HSEsol+SOC gives Sc2IrO6 (P42/mnm) a computed VBM–CBM gap of 0.00 eV.
HSE06 predicts that a (101) slab of La₂O₂Sb (I4/mmm, no. 139) (7.7 Å thick film) has a computed VBM–CBM gap of 0.00 eV. Measurements on La2O2Sb (anti-ThCr2Si2 type tetragonal, I4/mmm) find a band gap of 0.17 eV (film, optical absorption).